Calculated properties

- orthorhombic Ru2C (space group #58): GGA-PBEsol average volume per atom 11.1 A^3/atom
- D022 tantalum trialuminide (space group #139), -0.5% biaxial strain in the (100) plane: PET-OMat-S (machine-learned potential) average volume per atom 15.9 A^3/atom; vs experimental value: unstrained TaAl3 (I4/mmm): volume = 15.75 Å³/atom (293 K, diffraction)
- Cd2HgS2Te (space group Imm2), +1.5% biaxial strain in the (010) plane: DFT-LDA average volume per atom 27.7 A^3/atom
- Ti5Ir (space group P4/mmm): GGA-PBEsol average volume per atom 15.9 A^3/atom
- cubic ordered Mg0.25Cd0.75S (space group #215): r2SCAN+D3(BJ)-ATM average volume per atom 24.4 A^3/atom
- trigonal InCu2LaO4 (space group #164): HISS+SOC average volume per atom 15.8 A^3/atom
- tetragonal cupric oxide (space group #131), -1.6% uniaxial strain along [100]: HSE average volume per atom 10.8 A^3/atom; vs experimental value: unstrained CuO (C2/c): volume = 10.11 Å³/atom (diffraction)
- monoclinic ordered PtSi0.25Ge0.75 (space group #6): GGA-PBEsol average volume per atom 15.9 A^3/atom
- rhombohedral CaSrAsI (space group #160): r²SCAN average volume per atom 33.6 A^3/atom
- tetragonal GaMn2W (space group #123): MACE-MPA-0 (machine-learned potential) average volume per atom 13.1 A^3/atom
- rhombohedral Al4InNAs4 (space group #160): vdW-DF3-opt1 average volume per atom 21.3 A^3/atom
- rhombohedral MgHg3Se2Te2 (space group #160): HSE12 average volume per atom 31.5 A^3/atom
- InAl5AsSb5 (space group P3m1), -1.5% biaxial strain in the (11-20) plane: DFT-LDA average volume per atom 27.6 A^3/atom
- SrBrCl (space group P4/mmm), 2 + 2 superlattice: PET-MAD-S 1.6 (machine-learned potential) average volume per atom 31.1 A^3/atom
- orthorhombic PdHfSi (space group #62): GGA-PBEsol average volume per atom 15.7 A^3/atom; vs experimental value: volume = 16.05 Å³/atom (diffraction)
- monoclinic Sc3Na2KSe6 (space group #8): DFT-LDA average volume per atom 23.0 A^3/atom
- tetragonal PdBaGe3 (space group #107), -1% uniaxial strain along [110]: MS0 average volume per atom 21.4 A^3/atom
- orthorhombic NiV5 (space group #65), at 6 GPa: r²SCAN average volume per atom 12.4 A^3/atom
- rhombohedral magnesium cyanamide (space group #166): vdW-DF average volume per atom 11.5 A^3/atom
- rhombohedral Mn3TaS8 (space group #166): r2SCAN+rVV10 average volume per atom 19.2 A^3/atom
- orthorhombic ordered Ta0.5Nb0.5Ru (space group #74): HSE average volume per atom 15.6 A^3/atom
- trigonal Pb2Pt3Ti3Si (space group #156): r²SCAN average volume per atom 19.4 A^3/atom
- hexagonal diamond silicon, -1.5% biaxial strain in the (0001) plane: PET-OMat-S (machine-learned potential) average volume per atom 19.9 A^3/atom; vs experimental value: unstrained Si (Fd-3m): volume = 20.02 Å³/atom (diffraction)
- cubic IrMo3 (space group #223), -2% uniaxial strain along [111]: r²SCAN average volume per atom 15.2 A^3/atom